monoclinic Cs₃AlO₃ (space group P2₁/c), O-site P (site 2 of 3), substitution level 1/12
functional: PBEsol
lattice constant a: 8.143 Å
lattice constant b: 13.04 Å
lattice constant c: 7.135 Å
mean distance from the doped site to its 2 nearest neighbours: 2.480 Å
change in volume per atom: 6.363 %

LiAuI4 (space group P21/c)
functional: PBE+D3(BJ)
lattice constant a: 7.056 Å
lattice constant b: 4.263 Å
lattice constant c: 14.29 Å
observed: a = 7.1, b = 4.339 Å (diffraction, on the paper's own axes)

tetragonal W₃MoO₁₂ (space group P4mm), W-site Nb (site 2 of 3), substitution level 1/6
functional: PBE
lattice constant a: 5.369 Å
lattice constant c: 8.074 Å
mean distance from the doped site to its 5 nearest neighbours: 1.934 Å
change in volume per atom: 1.132 %

orthorhombic ZnAl₂O₄ (space group Cmcm)
functional: PBEsol
lattice constant a: 2.785 Å
lattice constant b: 9.205 Å
lattice constant c: 9.493 Å

Fe2Co3Ni3 (space group P4mm), Zn substituting for Ni (next to 4 Co, 4 Fe and 4 Ni), 16.7% Zn
functional: PBEsol
lattice constant a: 3.529 Å
lattice constant c: 6.884 Å
mean distance from the doped site to its 12 nearest neighbours: 2.493 Å
change in volume per atom: 1.342 %

rhombohedral MgScAlO₄ (space group R3m), Al-site Ge, ε_biaxial = +0.5%, strain plane (0001) in the ordered-cell basis, doping level 1/4
functional: PBE
lattice constant a: 3.285 Å
lattice constant c: 25.31 Å
mean distance from the doped site to its 5 nearest neighbours: 1.992 Å
change in volume per atom: 1.410 %

GaAl4P3As2 (space group R3m)
functional: PBEsol
lattice constant a: 3.925 Å
lattice constant c: 48.05 Å
density: 3.267 g/cm³
mean distance to the nearest neighbour: 2.389 Å
shortest distance between two atoms: 2.372 Å

rhombohedral NaLiTa₂O₆ (space group R3), Li-site Mg, substitution level 1/4
functional: PBEsol
lattice constant a: 5.347 Å
lattice constant c: 13.76 Å
mean distance from the doped site to its 6 nearest neighbours: 2.165 Å
change in volume per atom: 0.239 %

trigonal Te (space group P3₂21), substitutional Bi dopant, doped with 5.56% bismuth and biaxially strained by +1.6% in the (0001) plane
functional: rev-vdW-DF2
lattice constant a: 4.464 Å
lattice constant c: 5.908 Å
mean distance from the doped site to its 2 nearest neighbours: 3.013 Å
change in volume per atom: -0.462 %

VGe3 (space group Pm-3n), Hf substituting for V, 25% Hf
functional: PBEsol
lattice constant a: 5.079 Å
mean distance from the doped site to its 12 nearest neighbours: 2.910 Å
change in volume per atom: 3.894 %

rhombohedral In₃AlO₆ (space group R3), In-site Ge (site 3 of 3), doped with 16.7% germanium
functional: r2SCAN
lattice constant a: 5.306 Å
lattice constant c: 14.00 Å
mean distance from the doped site to its 6 nearest neighbours: 2.088 Å
change in volume per atom: -1.655 %

BiInI2Br4 (space group P1)
functional: rVV10
lattice constant a: 7.133 Å
lattice constant b: 7.186 Å
lattice constant c: 7.560 Å
density: 5.147 g/cm³
mean distance to the nearest neighbour: 2.834 Å
mean spacing of the layers: 6.492 Å